Computed values

Ni₆ZnSn in P6̄m2 by HSE06 (remark: doubtful: the cells may be in different spin or electronic states, so their differences needn't come from the stated change) => density of states within about 0.4 eV of the Fermi level 0.383 states/eV per atom, spin polarisation near the Fermi level -39.25 %, largest spin moment on one atom 0.716 μB
NbWTe4 in P-3m1, neutral Te vacancy (site 4 of 4), 48-atom cell by rev-vdW-DF2 (remark: doubtful: the cells may differ in a second way, such as a distortion that only some of them made, so their differences needn't come from the stated change) => density of states within about 0.4 eV of the Fermi level 0.364 states/eV per atom
Zr₆AuSn in Pm3̄, cadmium incorporated on the tin sublattice, 1 out of 4 by r²SCAN-L => density of states within about 0.4 eV of the Fermi level 0.915 states/eV per atom
Cu₂Ni₄Pd in Cm by LDA => density of states within about 0.4 eV of the Fermi level 1.466 states/eV per atom, spin polarisation near the Fermi level -40.73 %, largest spin moment on one atom 0.499 μB
Sc₂Co₃Ga in P6₃/mmc by SOGGA => density of states within about 0.4 eV of the Fermi level 1.238 states/eV per atom
Ti₂Nb₈Ge₃Si₃ in P1 by OFR2 => density of states within about 0.4 eV of the Fermi level 0.658 states/eV per atom
LiNbO3-type LiReO₃, neutral vacancy on the rhenium sublattice, cell size N_atoms = 40 by HSE06 => density of states within about 0.4 eV of the Fermi level 0.252 states/eV per atom
MoPd₂ in I4/mmm by r2SCAN => density of states within about 0.4 eV of the Fermi level 0.716 states/eV per atom
Zr₃AlS in Cmcm, neutral aluminum-on-sulfur antisite defect, cell size N_atoms = 30 by r²SCAN+SOC => density of states within about 0.4 eV of the Fermi level 0.633 states/eV per atom
RbMnAs in P4/nmm by LDA => density of states within about 0.4 eV of the Fermi level 0.403 states/eV per atom, largest spin moment on one atom 3.662 μB; vs experimental value: ordered moment = 4.05 μB (powder, for Mn, 10.6 K, neutron diffraction)
Ta₈Nb₅ in P1̄, neutral vacancy on the tantalum sublattice (site 3 of 4), cell size N_atoms = 26 by HSE06 => density of states within about 0.4 eV of the Fermi level 1.092 states/eV per atom
Au₄Sn₃ in I4̄3d by HSE12 => density of states within about 0.4 eV of the Fermi level 0.302 states/eV per atom
Zr₆PtGe₂ in P31m, neutral vacancy on the zirconium sublattice (4-fold site), cell size N_atoms = 27 by rev-vdW-DF2 => density of states within about 0.4 eV of the Fermi level 0.952 states/eV per atom
SnSeTe in Pnma by vdW-DF3-opt2 => density of states within about 0.4 eV of the Fermi level 0.284 states/eV per atom
Ca₃Cu₂Ni₂As₄ in P3̄m1, neutral vacancy on the copper sublattice, cell size N_atoms = 33 by PBEsol => density of states within about 0.4 eV of the Fermi level 0.424 states/eV per atom
HfTa₂Nb₅N₈ in P1, neutral vacancy on the nitrogen sublattice (site 1 of 8), cell size N_atoms = 32 by r²SCAN+SOC => density of states within about 0.4 eV of the Fermi level 0.254 states/eV per atom